GGA-PBEsol gives orthorhombic Ge2Si2TaTi (F222, no. 22) a crystallographic density Dx of 8.030 g/cm³, a nearest-neighbor distance averaged over all atoms of 2.570 Å, a unit-cell edge length a of 4.877 Å, a cell length b of 8.414 Å, a lattice constant c of 8.673 Å and an avg. NN distance at the Ta site (10 neighbors) of 2.730 Å.
GGA-PBE predicts that SeZn has a calculated bandgap energy of 1.10 eV. Measurements on it find a band gap of 2.7 eV (zincblende, 298 K).
SCAN predicts that zincblende OZn (+0.75% biaxial strain in the (001) plane) has a calculated bandgap energy of 1.02 eV. In the lab, unstrained OZn (zinc blende, F-43m) shows a band gap of 3.27 eV.
GGA-PBEsol predicts that trigonal ordered Si0.5Sn0.5 (P3m1, no. 156) (remark: without LO-TO splitting) has an ω_max(Γ) of 447 1/cm.
GGA-PBEsol gives InN (+0.5% uniaxial strain along [0001]) a strain averaged over the two transverse directions of -0.130 %.
MACE-MPA-0 (machine-learned potential) predicts that cubic MoNiTiW (F-43m, no. 216) has a min. optical phonon freq. at Γ (imag. as negative) of 121.8 1/cm.
GGA-PBEsol gives Cu3Au-type Cu3Pd a mean atomic volume of 12.2 Å³/atom. When it is measured, the volume is 12.56 Å³/atom (diffraction).
r²SCAN predicts that NaNCO (R3m) (+1% biaxial strain in the (0001) plane) has a harmonic mean of the directional hole effective masses of 2.367 m₀, a strain energy per atom of 0.228 meV per atom and an average in-plane stress (tensile positive) of 0.461 GPa.
GGA-PBEsol predicts that Nb has a density of states within about 0.2 eV of the Fermi energy of 1.490 states/eV per atom, a mean magnitude of the group velocity on the Fermi surface of 5.674 10⁵ m/s, a GH of 25.30 GPa, a Hill-averaged Young's modulus of 72.56 GPa, a c11 of 257.5 GPa and a c12 of 146.0 GPa. Experimentally, it has a shear modulus of 37.7 GPa, a Young's modulus of 110 GPa (bcc), a C11 of 246.5 GPa (bcc) and a C12 of 134 GPa (single crystal, 300 K).
BLYP predicts that trigonal La2O2Se (P-3m1, no. 164) has a calculated bandgap energy of 2.45 eV.
GGA-PBE gives cubic NbW (Pm-3m, no. 221) a mean atomic volume of 16.9 Å³/atom.
GGA-PBE gives TaMo2 (I4/mmm) a mean atomic volume of 16.5 Å³/atom.
r²SCAN predicts that orthorhombic CMoW (Pmn21, no. 31) has a polycrystalline longitudinal elastic wave velocity vl of 6.530 km s⁻¹, a transverse sound velocity vt of the polycrystalline aggregate of 3.609 km s⁻¹ and an elastic Debye temperature θD of 517.1 K.
GGA-PBEsol gives tetragonal AgNiRh2 (I4/mmm, no. 139) a Drude ħω_p (ab-plane component) of 6.412 eV, an intraband plasma energy for polarisation parallel to the c axis of 4.823 eV, a directionally averaged resistivity–mean free path product of 5.867 10⁻¹⁶ Ω m², a product of resistivity and electron mean free path in the ab plane of 5.354 10⁻¹⁶ Ω m², a ρ0λ along c of 7.258 10⁻¹⁶ Ω m² and a ν_VRH of 0.340.
HSE predicts that tetragonal O3PbTi (+1.6% biaxial strain in the (001) plane) has a calculated Eg (direct) of 3.242 eV.
r²SCAN gives tetragonal O8Rb3V (I-42m, no. 121) a calculated Eg (direct) of 1.633 eV.